Computed values

At the DFT (LDA) level, URh₂Si₂ (Fmmm) ((110) in-plane biaxial strain of +2.25%) shows a computed bandgap energy of 0.00 eV. According to TASK, Ba₃GeBr₂ (Immm) has a computed bandgap energy of 0.69 eV. At the hybrid DFT (HSE06) level, ordered AgIn₀.₅Ga₀.₅Se₂ (I4̄) shows a computed bandgap energy of 2.18 eV. Measurements on AgIn0.5Ga0.5Se2 (alloy, I-42d) find a band gap of 1.4 eV (optical transmission edge). At the N12-SX level, MnSnCl₆ (P312) (remark: not the ground state) shows a computed bandgap energy of 1.88 eV. According to HSEsol, ordered Zn₀.₆Cd₀.₂Hg₀.₂Se₀.₂Te₀.₈ (Pm) (-3% uniaxial strain parallel to [010]) has a computed bandgap energy of 0.55 eV. According to HSE12, Co₈BC₃ (C2/m) (antiferromagnetic order between adjacent (010) planes) has a computed bandgap energy of 0.00 eV. According to DFT (r2SCAN), SrTi₃O₇ (P2₁/m) (+1% uniaxial strain parallel to [100]) has a computed bandgap energy of 2.86 eV. According to BLYP, LaCrC2 (Amm2) (at 4 GPa) has a computed bandgap energy of 0.00 eV. At the hybrid DFT (HSE06) level, AgCdSbS₄ (C2) (chemically ordered, I4̄) shows a computed bandgap energy of 2.37 eV. At the HSE06+D3(BJ) level, 1T-niobium disulfide (P3̄m1) (-1.5% uniaxial strain parallel to [0001]) shows a computed bandgap energy of 0.00 eV. As measured, unstrained NbS2 (P63/mmc) has a band gap of 0 eV (a metal, no gap). At the DFT (r2SCAN) level, ZnGeP₂ (zinc germanium phosphide) (R3m) shows a computed bandgap energy of 0.00 eV. Measurements on ZnGeP2 (I-42d) find a band gap of 2.0 eV (single crystal, absorption edge and electroreflectance). According to hybrid DFT (HSE06), MnNiSi (Cm) has a computed bandgap energy of 0.00 eV.